Simulation summary

indium niobium sulfide (InNbS2) [#160] | DFT-r2SCAN | heat of formation -1.01 eV/atom
ReZn2Ge2 [Fmmm] | DFT-r2SCAN | heat of formation 0.10 eV/atom
cesium mercury sulfide (Cs4HgS2) [#156] | r2SCAN+rVV10 | heat of formation -1.00 eV/atom
Li2GeSiO5 [#8] | DFT-r2SCAN | heat of formation -2.33 eV/atom
intermetallic RhPtBe2 [#225] | DFT-r2SCAN | heat of formation -0.80 eV/atom
lanthanum scandium antimonide (LaScSb) [#139] | DFT-r2SCAN | heat of formation -1.04 eV/atom
molybdenum ruthenium boride (Mo2RuB2) [#127] | DFT-r2SCAN | heat of formation -0.32 eV/atom
Ba2MoO3F4 [Cc] | DFT-r2SCAN | heat of formation -3.37 eV/atom
Rb [#194] | DFT-r2SCAN | heat of formation 0.00 eV/atom
Ga2Si2O7 [C2/m] | DFT-r2SCAN | heat of formation -2.54 eV/atom
ordered Mg0.5Zn0.5ThN2 [#26] | DFT (LDA) | heat of formation -1.37 eV/atom
Sm2O2(CN2) [#164] | DFT-r2SCAN | heat of formation -2.33 eV/atom
lead tantalum telluride (PbTa2Te4) [#166] | r2SCAN+rVV10 | heat of formation -0.35 eV/atom
ordered Zr0.5Ti0.5O2 [#141] | DFT-r2SCAN | heat of formation -3.44 eV/atom; vs measured: ZrTiO4 (Pbcn): formation enthalpy = -2024.1 kJ/mol (298 K)
NaHS [#160] | rev-vdW-DF2 | heat of formation -0.72 eV/atom; vs measured: NaHS (II, R-3m): formation enthalpy = -56.5 kcal/mol, or -0.817 eV/atom
Sr5Sn3TeBr14 [#44] | DFT-r2SCAN | heat of formation -1.78 eV/atom
cotunnite-type PbBr2 [#62] | optB86b-vdW | heat of formation -0.93 eV/atom; vs measured: formation enthalpy = -277.4 kJ/mol (298 K)
TlScSe2 [P63/mmc] | r2SCAN+rVV10 | heat of formation -1.43 eV/atom
cesium copper scandium chloride (Cs2CuScCl6) [#139], no spin | DFT-HSE06 | heat of formation -1.94 eV/atom
ZrOSe [#62] | DFT-r2SCAN | heat of formation -2.62 eV/atom
radium barium tin oxide (RaBaSn2O6) [#225] | DFT-r2SCAN | heat of formation -2.41 eV/atom
sodium calcium platinum phosphide (NaCaPt2P2) [#164] | DFT-PBE | heat of formation -0.83 eV/atom
tantalum iron antimonide (TaFeSb) [#62] | DFT-r2SCAN | heat of formation 0.16 eV/atom
rhombohedral YOF | DFT-r2SCAN | heat of formation -4.21 eV/atom; vs measured: formation enthalpy = -1235 kJ/mol, or -4.266 eV/atom (powder, 298 K, oxide melt drop solution calorimetry)
lead niobium oxide (PbNb2O6) [#162] | DFT-r2SCAN | heat of formation -2.58 eV/atom
barium iodide (BaI4) [#14] | r2SCAN+rVV10 | heat of formation -1.23 eV/atom
lithium zirconium sulfide (LiZr2S4) [#227] | DFT-r2SCAN | heat of formation -1.80 eV/atom
Na2PoTe [#63] | r2SCAN+rVV10 | heat of formation -0.74 eV/atom
intermetallic Pd2Hg [#139] | r2SCAN+rVV10 | heat of formation -0.19 eV/atom
LuBi2S4Cl [C2/m] | r2SCAN+rVV10 | heat of formation -1.19 eV/atom
sodium lithium manganese selenide (NaLiMnSe2) [#156] | DFT-r2SCAN | heat of formation -1.23 eV/atom
lutetium thorium sulfide (LuThS2) [#166] | DFT-r2SCAN | heat of formation -2.06 eV/atom